Compound, Space group, System, Functional, Remark, Electron band mass [mₑ], measured
ZnSiN2, P3m1, -, LDA, -, 0.25, -
rhombohedral CCdN₂, "R3̄m, no. 166", -, r²SCAN, -, 0.67, -
CaMg2Bi2, P-3m1, at 4 GPa, GLLB-SC, -, 0.31, -
gallium phosphide (GaP), -, -, GGA-PBEsol, -, 0.30, "electron mass = 0.25 m_e (n-type, cyclotron mass, B along [100], pulsed-field cyclotron resonance)"
cubic B₃InP₄, "P4̄3m, no. 215", -, BLYP, doubtful: the gap is so narrow that the bands may be inverted, 0.29, -
cubic C, "Fd3̄m, no. 227", biaxially strained by +1.6% in the (001) plane, GGA-PBEsol, -, 0.40, "unstrained C (diamond, Fd-3m): electron mass = 0.386 m_e (single crystal, conductivity, time-resolved cyclotron resonance)"
Rb2NaRhF6, Fm-3m, on the lattice of K2NaRhF6, LDA, -, 1.81, -
fluorite-type BaF₂, -, -, GGA-PBE, -, 0.49, -
tetragonal BGeLiS₄, "I4̄, no. 82", -, GGA-PBEsol, -, 1.04, -
antifluorite Rb2Se, Fm-3m, at 1 GPa, r²SCAN, -, 0.33, -
NaCl-type BaS, -, biaxially strained by -1.5% in the (111) plane, RPBE, -, 0.46, -
tetragonal aluminum scandium indium nitride (AlScIn₂N₄), "I4̄m2, no. 119", -, GGA-PBEsol, doubtful, 0.16, -
rock-salt CaS, -, -, LDA, -, 0.38, -
O3-NaO₂Rh, -, "under biaxial strain of -4.5% in the (0001) plane, other dimensions fixed", GGA-PBEsol, -, 0.76, -
tetragonal ordered Ga₀.₅In₀.₅P, "P4̄m2, no. 115", -, LDA, -, 0.07, "Ga0.5In0.5P (alloy, F-43m): electron mass = 0.092 m_e (film, optically detected cyclotron resonance)"
LuNbO4, I41/amd, -, r²SCAN, -, 1.02, -
hexagonal Li3P, P63/mmc, +1% biaxial strain in the (11-20) plane, r²SCAN, -, 0.31, -
minrecordite (C₂CaO₆Zn), -, -, GGA-PBEsol, -, 1.02, -
cubic copper oxide (Cu₂O), "Pn3̄m, no. 224", -, PBE+D3, -, 0.95, electron mass = 0.96 m_e
rhombohedral potassium bismuth sulfide (KBiS₂), "R3̄m, no. 166", same cell size and shape as TlBiS₂, GLLB-SC, -, 0.31, -
cubic sodium lithium arsenide (NaLi₂As), "Fm3̄m, no. 225", -, r²SCAN, -, 0.30, -
wurtzite AsB, -, -, LDA, -, 0.31, -
wurtzite SZn, "P6₃mc, no. 186", -, r²SCAN, -, 0.20, electron mass = 0.28 m_e (experimental value quoted from Madelung's 1992 compilation)
rhombohedral potassium lanthanum sulfide (KLaS₂), "R3̄m, no. 166", -, PBEsol+D3(BJ), -, 0.67, -
NaCl-type BaTe, -, uniaxial strain ε = +1.5% along [110], WC, doubtful, 0.36, -
cubic BP, -, uniaxial strain ε = +0.8% along [001], LDA, -, 0.31, "unstrained BP (zincblende, F-43m): electron mass = 0.67 m_e (300 K)"
hexagonal As₄BrKO₆, "P6/mmm, no. 191", -, LDA, doubtful, 0.94, -
rock-salt CaSe, Fm-3m, "+2.25% uniaxial strain along [001], other dimensions held", GGA-PBE, doubtful, 0.41, -
rhombohedral C₂HfSi, "R3m, no. 160", biaxially strained by -2.4% in the (0001) plane, GGA-PBEsol, doubtful, 0.61, -
CaF2, Fm-3m, at 5 GPa, RPBE, -, 0.56, -
rhombohedral AsB₂Sb, "R3m, no. 160", external pressure of 2 GPa, LDA, -, 0.30, -
rorisite (CaClF), -, -, GGA-PBEsol, -, 0.63, -